Calculated properties

LiAcSbH (P3m1) by r²SCAN => lattice constant a 4.598 Å, lattice constant c 4.643 Å
Ba$_{3}$SiI$_{2}$ (Fddd) by HSE06 => lattice constant a 10.16 Å, lattice constant b 14.20 Å, lattice constant c 29.77 Å, density 4.292 g/cm³, mean distance to the nearest neighbour 3.373 Å, shortest distance between two atoms 3.254 Å; vs expt.: a = 10.057, b = 14.064, c = 29.526 Å (single crystal, single-crystal X-ray diffraction, on the paper's own axes)
Hf4MoPd3 (P4/mmm) by r²SCAN => lattice constant a 3.302 Å, lattice constant c 13.30 Å
TiSiO4 (Pmmm) by r²SCAN => lattice constant a 2.803 Å, lattice constant b 6.254 Å, lattice constant c 6.289 Å, density 4.217 g/cm³, mean distance to the nearest neighbour 1.834 Å, mean distance from Ti to its 6 nearest neighbours 1.917 Å
Sn$_{5}$Ge$_{8}$C (Cm) by r²SCAN => lattice constant a 7.178 Å, lattice constant b 4.144 Å, lattice constant c 23.89 Å
Zr$_{3}$HfS$_{6}$Se$_{2}$ (P2/m), vanadium on the Zr site (site 3 of 3), 1-in-6 replacement by r2SCAN+D3(BJ) => lattice constant a 6.325 Å, lattice constant b 3.647 Å, lattice constant c 11.90 Å, mean distance from the doped site to its 6 nearest neighbours 2.484 Å, change in volume per atom -2.414 %
BaOsF6 (R-3m), Ca substituting for Ba, 1 in 4 by r²SCAN => lattice constant a 7.443 Å, lattice constant c 7.104 Å, mean distance from the doped site to its 12 nearest neighbours 2.667 Å, change in volume per atom -3.875 %
gallium(II) sulfide (R-3m), Re on the Ga site ($\mathrm{Re_{Ga}}$), 1-in-14 replacement by r2SCAN+rVV10 => lattice constant a 3.593 Å, lattice constant c 23.20 Å, mean distance from the doped site to its 4 nearest neighbours 2.311 Å, change in volume per atom -0.013 %
KBO2 (R-3c), Si substituting for B, 1 in 12 by HSE06 => lattice constant a 12.85 Å, lattice constant c 7.427 Å, mean distance from the doped site to its 3 nearest neighbours 1.615 Å, change in volume per atom 0.629 %
GaRh$_{7}$ (Fm-3m), Sn on the Ga site ($\mathrm{Sn_{Ga}}$), 1-in-4 replacement by r²SCAN => lattice constant a 7.627 Å, mean distance from the doped site to its 12 nearest neighbours 2.739 Å, change in volume per atom 1.169 %
calcium pyrotantalate (Fd-3m), Ag on the Ta site ($\mathrm{Ag_{Ta}}$), 1-in-8 replacement by r²SCAN => lattice constant a 10.42 Å, mean distance from the doped site to its 6 nearest neighbours 2.027 Å, change in volume per atom -0.351 %
BiAu$_{2}$In (Pmma) by r²SCAN => lattice constant a 5.615 Å, lattice constant b 4.449 Å, lattice constant c 7.784 Å, density 12.26 g/cm³, mean distance to the nearest neighbour 2.871 Å, mean distance from Bi to its 6 nearest neighbours 2.939 Å
Al$_{5}$InN$_{6}$ (P3m1) by PBEsol => lattice constant a 3.175 Å, lattice constant c 15.46 Å
NiPt$_{2}$Fe$_{6}$Mn (P4mm), Cr on the Fe site ($\mathrm{Cr_{Fe}}$) (next to 8 Fe and 4 Ni), x_Cr = 16.7% by PBEsol (remark: doubtful) => lattice constant a 2.573 Å, lattice constant c 17.72 Å, mean distance from the doped site to its 12 nearest neighbours 2.500 Å, change in volume per atom -1.356 %
PtK$_{2}$C$_{6}$N$_{6}$ (P-31m) by HSE06 => lattice constant a 7.455 Å, lattice constant c 6.762 Å; vs expt.: a = 7.393, c = 6.661 Å (296 K, diffraction)
Co2Pt3Ni (P4/mmm), Fe substituting for Co (site 1 of 3), 12.5% Fe by r²SCAN => lattice constant a 2.689 Å, lattice constant c 22.08 Å, mean distance from the doped site to its 12 nearest neighbours 2.665 Å, change in volume per atom 0.331 %
WSTe, I on the S site ($\mathrm{I_{S}}$) in a sheet, 1-in-12 replacement by r²SCAN => lattice constant a 3.389 Å, lattice constant b 5.877 Å, height between the outermost atoms 3.845 Å, mean distance from the doped site to its 3 nearest neighbours 2.789 Å, change in area per atom 1.969 %
K$_{2}$SCl$_{6}$ (Fm-3m) by HSE06 => lattice constant a 9.853 Å, density 2.242 g/cm³, mean distance to the nearest neighbour 2.563 Å, mean distance from Cl to its nearest neighbour 2.299 Å
ordered AuBr$_{0.5}$I$_{0.5}$, Cl on the I site ($\mathrm{Cl_{I}}$) in a sheet, 1-in-9 replacement by r²SCAN => lattice constant a 5.935 Å, lattice constant b 6.149 Å, height between the outermost atoms 4.231 Å, mean distance from the doped site to its 2 nearest neighbours 2.356 Å, change in area per atom -0.475 %
SnIr$_{4}$Sr$_{2}$Sb$_{3}$ (C222), P on the Sb site ($\mathrm{P_{Sb}}$) (5-fold site), 1-in-9 replacement by r²SCAN => lattice constant a 6.503 Å, lattice constant b 6.271 Å, lattice constant c 10.61 Å, mean distance from the doped site to its 5 nearest neighbours 2.376 Å, change in volume per atom -1.362 %
AlRu$_{4}$Ta$_{3}$ (P4/mmm) by r²SCAN => lattice constant a 3.071 Å, lattice constant c 12.88 Å
MgP$_{2}$ (P4$_{3}$2$_{1}$2), Li on the Mg site ($\mathrm{Li_{Mg}}$), 1-in-16 replacement by r²SCAN => lattice constant a 5.293 Å, lattice constant c 19.69 Å, mean distance from the doped site to its 4 nearest neighbours 2.557 Å, change in volume per atom -0.346 %
AlAg (P3m1), Au on the Ag site ($\mathrm{Au_{Ag}}$) (site 3 of 3), x_Au = 16.7% by r²SCAN => lattice constant a 2.948 Å, lattice constant c 13.20 Å, mean distance from the doped site to its 12 nearest neighbours 2.875 Å, change in volume per atom 0.208 %
Sr$_{2}$BaO (Fd-3m) by r²SCAN => lattice constant a 11.14 Å
InMgCa (P4/nmm), Sn on the Mg site ($\mathrm{Sn_{Mg}}$), 1-in-16 replacement by r²SCAN => lattice constant a 4.558 Å, lattice constant c 8.077 Å, mean distance from the doped site to its 8 nearest neighbours 3.138 Å, change in volume per atom 0.136 %
Nb2PtSi2 (C2/m) by r²SCAN => lattice constant a 10.17 Å, lattice constant b 3.746 Å, lattice constant c 9.328 Å
rutile magnesium fluoride (P4$_{2}$/mnm), Ag on the Mg site ($\mathrm{Ag_{Mg}}$), 1-in-8 replacement by HSE06 => lattice constant a 4.675 Å, lattice constant c 3.135 Å, mean distance from the doped site to its 6 nearest neighbours 2.186 Å, change in volume per atom 4.111 %
Pd2AuSn4 (C2/m) by r²SCAN => lattice constant a 7.570 Å, lattice constant b 4.364 Å, lattice constant c 9.651 Å, density 9.551 g/cm³, mean distance to the nearest neighbour 2.752 Å, mean distance from Pd to its 8 nearest neighbours 2.779 Å
MgBaH$_{4}$ (Cmcm) by r²SCAN => lattice constant a 4.170 Å, lattice constant b 13.68 Å, lattice constant c 5.679 Å
AlAg$_{5}$ (Cm), Sn on the Al site ($\mathrm{Sn_{Al}}$), 1-in-6 replacement by r²SCAN => lattice constant a 10.65 Å, lattice constant b 2.935 Å, lattice constant c 6.837 Å, mean distance from the doped site to its 12 nearest neighbours 2.928 Å, change in volume per atom 1.406 %
Pt$_{3}$TaCa$_{2}$Si$_{4}$ (C222), Ni on the Pt site ($\mathrm{Ni_{Pt}}$) (4-fold site), 1-in-9 replacement by r²SCAN => lattice constant a 5.788 Å, lattice constant b 5.790 Å, lattice constant c 10.60 Å, mean distance from the doped site to its 4 nearest neighbours 2.493 Å, change in volume per atom -0.750 %
rock-salt zinc sulphide by r²SCAN => lattice constant a 5.062 Å, density 4.989 g/cm³, mean distance to the nearest neighbour 2.531 Å, mean distance from Zn to its 6 nearest neighbours 2.531 Å; vs expt.: ZnS (phase not stated): density 4.08 g/cm³